DFT results

r²SCAN+rVV10 predicts that NaCdPO4 [Fdd2] has a mean atomic volume of 18.1 Å3/atom. In experiments on NaCdPO4 (Pna21), the volume is 12.71 Å³/atom (diffraction). r2SCAN meta-GGA predicts that α-Na3PS4 has a mean atomic volume of 21.3 Å3/atom. Experimentally, it has a volume of 21.44 Å³/atom (300 K, diffraction). DFT (PBE) predicts that BaTcSi [P4/nmm] has a mean atomic volume of 30.0 Å3/atom. r2SCAN meta-GGA predicts that AcNi [Cmcm, no. 63] has a mean atomic volume of 26.2 Å3/atom. r2SCAN meta-GGA predicts that Ti2TcCo [Fm-3m] has a mean atomic volume of 13.9 Å3/atom. r2SCAN meta-GGA predicts that YTi6Rh3 [Pmma] has a mean atomic volume of 17.1 Å3/atom. r2SCAN meta-GGA predicts that PPtTb [P-6m2, no. 187] has a mean atomic volume of 19.1 Å3/atom. r2SCAN meta-GGA predicts that K2ZnO2 [Ibam] has a mean atomic volume of 16.7 Å3/atom. r2SCAN meta-GGA gives Ac4O9Ra3 [R3, no. 146] a mean atomic volume of 22.0 Å3/atom. DFT (PBEsol) predicts that phenacite (Be2O4Si) has a mean atomic volume of 8.8 Å3/atom. Experiment gives it a volume of 8.82 Å³/atom (diffraction). r2SCAN meta-GGA predicts that Al2FeTe4 [I-4, no. 82] has a mean atomic volume of 31.3 Å3/atom. r2SCAN meta-GGA predicts that DyRhSi [Pnma, no. 62] has a mean atomic volume of 17.8 Å3/atom. r2SCAN meta-GGA predicts that Ag2O2Rh [P-3m1, no. 164] has a mean atomic volume of 13.8 Å3/atom. r2SCAN meta-GGA predicts that β-AsBiO4 has a mean atomic volume of 12.7 Å3/atom. As measured, it has a volume of 12.58 Å³/atom (diffraction). r²SCAN+rVV10 predicts that RhSbO4 [I41md] has a mean atomic volume of 11.1 Å3/atom. r2SCAN meta-GGA predicts that Mg4O6Pd [C2/m, no. 12] has a mean atomic volume of 10.3 Å3/atom.